Calculated properties

crystal, space group, system, theory, result, measured
TlFeTe2, Fdd2, -, r2SCAN+rVV10, shear elastic modulus 11 GPa; elastic modulus (E) 28 GPa, -
CaZnSnN2, "R3m, #160", -, DFT-r2SCAN, net magnetic moment μ 0.00 μB per atom, -
V6Fe12Ga5Ge, "Cmmm, #65", -, DFT-r2SCAN, shear elastic modulus 96 GPa; elastic modulus (E) 240 GPa, -
AlHfBO5, "P2_12_12_1, #19", -, DFT-r2SCAN, formation energy from the elements -3.13 eV atom⁻¹, -
Pd5TlGe, "P4/mmm, #123", -, DFT-r2SCAN, volume per atom 16.4 Å³ per atom, -
Cu4MgO5, "C2/c, #15", -, DFT-HSE06, calculated VBM–CBM gap 3.26 eV, -
W4Si, I4/m, (121) surface, DFT-r2SCAN, surface energy γ 2.87 J/m^2, -
MoO(PO4), "P4/n, #85", -, r2SCAN+U, bulk modulus K 54 GPa, -
Li2BiIO5, "P1, #1", -, DFT-r2SCAN, volume per atom 13.2 Å³ per atom, -
Cu2FeGaS4, "P222_1, #17", -, DFT-r2SCAN, volume per atom 18.3 Å³ per atom, -
cobalt(III) fluoride (CoF3), "C2/c, #15", -, DFT-HSE06, volume per atom 13.0 Å³ per atom, CoF3 (R-3c): volume 12.09 Å³/atom (diffraction)
Nb5B3, "Pmc2_1, #26", -, DFT-r2SCAN, net magnetic moment μ 0.00 μB per atom, -
(131)-oriented Mn3RuIr2Si3 surface, "Amm2, #38", -, DFT-r2SCAN, surface energy γ 1.80 J/m^2, -
Fe3AlN4, "P-43m, #215", -, DFT-r2SCAN, "energy lowering from the trial's own spin structure to the most stable one found, whether collinear or non-collinear 56.1 meV per magnetic atom; non-collinear energy gain ΔE at fixed cell and atomic positions 75.7 meV per magnetic atom; angle between moments on the nearest non-collinearly aligned neighbours 119 °; energy lowering from the most stable collinear to a non-collinear spin structure 56.1 meV per magnetic atom; energy lowering from the most stable planar or collinear to a non-coplanar spin structure 0.0 meV per magnetic atom; energy gain of the most stable spin configuration, collinear or otherwise, over ferromagnetic alignment 682 meV per magnetic atom", -
ZnSn2As2, "I4_1/amd, #141", -, r2SCAN+rVV10, calculated VBM–CBM gap 0.00 eV, -
CrSn3P4, "P-1, #2", -, r2SCAN+rVV10, mass density 5.38 g/cm³; energy above the lowest-energy combination of other phases 88 meV per atom; cohesive energy per atom 3.66 eV atom⁻¹; N(E_F) 0.27 per eV per atom, -